Computed values

Compound	Space group	Case	Theory	Remark	Result	expt.
RhCuAg4	Pmmm	-	DFT (r2SCAN)	-	magnetic moment 0.1 μB per atom	-
LiNb3O8	C2/c	-	MACE-MPA-0 (machine-learned potential)	-	average volume per atom 12 A^3/atom	LiNb3O8 (P21/c): volume 11.40 Å³/atom (diffraction)
AgInSb	Ima2	-	r2SCAN-L	-	average volume per atom 24 A^3/atom	-
ZnHgTe2	P3m1	-	SevenNet-l3i5 (machine-learned potential)	-	wavenumber of the lowest-lying optical phonon at the Brillouin zone centre (negative if imaginary) 19.10 cm⁻¹	-
Li2Al2Se3Te	C2	-	DFT (PBEsol)	without LO-TO splitting	top zone-centre optical mode 371 cm⁻¹	-
VNi6Sn	P4/mmm	-	hybrid DFT (HSE06)	-	bulk modulus B0 204 GPa	-
TiMoCu6	P4/mmm	-	DFT (PBEsol)	-	wavenumber of the lowest-lying optical phonon at the Brillouin zone centre (negative if imaginary) -78.63 cm⁻¹	-
Na4AgI5	Immm	-	hybrid DFT (HSE06)	-	wavenumber of the lowest-lying optical phonon at the Brillouin zone centre (negative if imaginary) -26.44 cm⁻¹	-
ZnAlInO4	Imma	-	SevenNet-0 (machine-learned potential)	-	GH 64.71 GPa; E_Hill 170.4 GPa; Γ-point frequency of the computational cell's topmost phonon branch 621.9 cm⁻¹; energy relative to the composition-weighted average of ZnAl2O4 and ZnIn2O4 in their Fd-3m forms 70.67 meV atom⁻¹; polycrystalline Poisson's ratio ν (Hill average) 0.316; polycrystalline longitudinal sound velocity 6.573 km s⁻¹	-
TiAgF6	P-1	-	HISS	-	magnetic moment 0.1 μB per atom	-
Ga2GeSe	I-42d	6 GPa	DFT (PBEsol)	-	wavenumber of the lowest-lying optical phonon at the Brillouin zone centre (negative if imaginary) 48.81 cm⁻¹	-
Ga3AlSb4	P-43m	8 GPa	DFT (r2SCAN)	without LO-TO splitting	top zone-centre optical mode 366 cm⁻¹	-